DFT results

Q: What does PBE give for RbTlTe₂ [#194] (remark: doubtful)?
A: The density of states within about 0.2 eV of the Fermi energy is 0.269 states/eV per atom.

Q: What does LDA give for a sheet of HfSnSe2Te2?
A: The density of states within about 0.2 eV of the Fermi energy is 0.266 states/eV per atom.

Q: What does r2SCAN give for CuSnO3 [R-3]?
A: The density of states within about 0.2 eV of the Fermi energy is 0.600 states/eV per atom, the spin polarization around the Fermi energy is -100 % and the maximum local spin moment is 0.658 μ_B.

Q: What does optB88-vdW give for NbMoO₅ [#107]?
A: The density of states within about 0.2 eV of the Fermi energy is 0.290 states/eV per atom.

Task: estimate the PBEsol result for Pt6Ge2Si [P-6] (-0.8% biaxial strain in the (11-20) plane).
Answer: density of states within about 0.2 eV of the Fermi energy 0.197 states/eV per atom, E_strain 0.678 meV/atom and avg. in-plane stress (+ = tension) -0.970 GPa

Task: estimate the PBE result for layered perovskite Sr₂MoO₄ (2 GPa).
Answer: density of states within about 0.2 eV of the Fermi energy 0.369 states/eV per atom

Task: estimate the PBE result for germanium-I.
Answer: density of states within about 0.2 eV of the Fermi energy 0.028 states/eV per atom, Voigt–Reuss–Hill shear modulus 44.02 GPa, Young's modulus (Voigt–Reuss–Hill average) 106.1 GPa, C11 104.1 GPa, C12 37.87 GPa and C44 53.28 GPa
Measurements on it find a shear modulus of 52 GPa (diamond cubic, 300 K, square root of c44(c11-c12)/2 from single-crystal constants), a Young's modulus of 130 GPa, a C11 of 128.35 GPa (single crystal, 298 K), a C12 of 48.3 GPa (single crystal, 300 K) and a C44 of 67.1 GPa (single crystal, 298 K).

Q: What does PBEsol give for MnCoNi [#156]?
A: The density of states within about 0.2 eV of the Fermi energy is 1.609 states/eV per atom, the average Fermi velocity is 1.985 10⁵ m/s, the spin polarization around the Fermi energy is 18.98 % and the maximum local spin moment is 2.131 μ_B.